hexagonal Ti3AsN2 (P63/mmc) by MACE-MPA-0 (machine-learned potential) → B_0 201 GPa
hexagonal Ni2InSb (P-6m2) by HSE06 → formation energy per atom -0.25 eV atom⁻¹
cubic NiCu3 (Pm-3m) by r2SCAN+SOC → DOS near E_F (about ±0.2 eV) 0.492 states/eV per atom
ilmenite-type ZnSiO3 (R-3) by LDA → volume 8.7 Å³/atom; vs expt.: ZnSiO3 (C2/c): volume 11.05 Å³/atom (diffraction)
tetragonal V2MoWO10 (P-4) by HISS (remark: not the ground state) → largest single-site spin moment (m_max) 0.785 μ_B
cubic Mg4Te3S (P-43m) by r2SCAN → electron effective mass 0.25 m_e
tetragonal PbWO4 (I41/a), constrained to the CaWO4 lattice by HSE06 → lowest q = 0 optical phonon frequency ν_opt (minus sign if imaginary) 36.14 cm-1
NaCl-type SrO, uniaxially strained by +1% along [110] by SG4 → strain energy 0.661 meV/atom, uniaxial stress (+ tensile, − compressive) 1.371 GPa
tetragonal K2TlTaSe4 (I-42m), -3.6% equibiaxial strain in (001), other strain components zero by PBEsol → static dielectric constant κ 12.8
monoclinic Hg2Zn2Se3Te (Cm) by Stillinger-Weber (force field) → volume 26.8 Å³/atom
monoclinic BaSnS2 (P21/m) by PBEsol (remark: without LO-TO splitting) → top zone-centre optical mode 235 cm-1
hexagonal Fe3PbGe2 (P-6m2), constrained to the Fe3Sn2Pb lattice by r2SCAN → net magnetization 1.36 μ_B/atom
Zn3S2Te (Imm2) by GLLB-SC → calculated band gap 1.94 eV
orthorhombic TiPO4 (Cmcm) by r2SCAN (remark: doubtful) → DOS near E_F (about ±0.4 eV) 0.220 states/eV per atom
orthorhombic LiMgLaPd2 (F222) by r2SCAN → DOS near E_F (about ±0.4 eV) 0.436 states/eV per atom, highest Γ-point phonon frequency of the simulation cell 381.8 cm-1, excess enthalpy over a mechanical mixture of I4/mmm Mg2LaPd2 and I4/mmm Li2LaPd2 -15.57 meV/atom
hexagonal LaAuSn (P63mc), +2% equibiaxial strain in (0001), other strain components zero by HSE06 → calculated band gap 0.00 eV
SiO2 (Cc) by r2SCAN+D3(BJ) → orientationally averaged electronic relative permittivity ε_r,∞ 2.145, n_∞ (orientational average) 1.464; vs expt.: refractive index 1.47 (tridymite, at 589 nm, average over directions); SiO2 (amorphous): electronic permittivity 2.25
Y5InN6 (P2/m), +2.4% biaxial strain in the (010) plane, other dimensions held by PET-OMat-S (machine-learned potential) → lowest q = 0 optical phonon frequency ν_opt (minus sign if imaginary) 62.15 cm-1
orthorhombic BaSrLi4 (Immm) by r2SCAN+rVV10 → DOS near E_F (about ±0.2 eV) 0.698 states/eV per atom
trigonal Ga2NAs (P3m1), +1% equibiaxial strain in (0001), other strain components zero by r2SCAN → calculated band gap 0.00 eV
trigonal Ta4W2Ti3 (P-3m1), constrained to the Ta4W2Mo3 lattice by PBEsol → DOS near E_F (about ±0.2 eV) 1.397 states/eV per atom
Ta2HfSi6 (C222) by PBEsol → lowest q = 0 optical phonon frequency ν_opt (minus sign if imaginary) 91.50 cm-1, electron-phonon coupling constant λ 0.245, electronic mean free path ℓ at 300 K 17.16 nm
trigonal HfSn2O6 (P-31m) by PBEsol → lowest q = 0 optical phonon frequency ν_opt (minus sign if imaginary) 97.99 cm-1, orientationally averaged electronic relative permittivity ε_r,∞ 4.673, n_∞ (orientational average) 2.162
ScAlN2 (P2/m) by HSE06 → calculated minimum direct band gap 1.900 eV
tetragonal MgLaPd2Al (I-4m2) by PBEsol+DMFT → calculated band gap 0.00 eV
Pb2AlTaO6 (Fm-3m) by HSE06 → calculated band gap 3.78 eV
MgZn3O4 (P3m1), +1.5% uniaxial strain along [0001] by LDA+U → calculated band gap 1.92 eV; vs expt.: Mg0.25Zn0.75O (alloy, wurtzite, P63mc): band gap 3.8 eV (film, 300 K, optical absorption)
HfSi2 (P6222) by r2SCAN → formation energy per atom -0.46 eV atom⁻¹
trigonal Cd6S3Se2Te (P3m1) by r2SCAN → orientationally averaged effective hole mass (harmonic average) 0.310 m_e
orthorhombic TiVMo2N2 (Imm2) by PBEsol → isotropic aggregate V_P 7.717 km s⁻¹, isotropic aggregate V_S 4.361 km s⁻¹, Θ_D (elastic) 644.5 K
hexagonal Ni3Al2Bi (P-6m2) by HISS → DOS near E_F (about ±0.2 eV) 0.224 states/eV per atom
hexagonal CaCdAsH (P63mc), uniaxially strained by +1.5% along [11-20], zero transverse strain by r2SCAN → static dielectric constant κ 16.4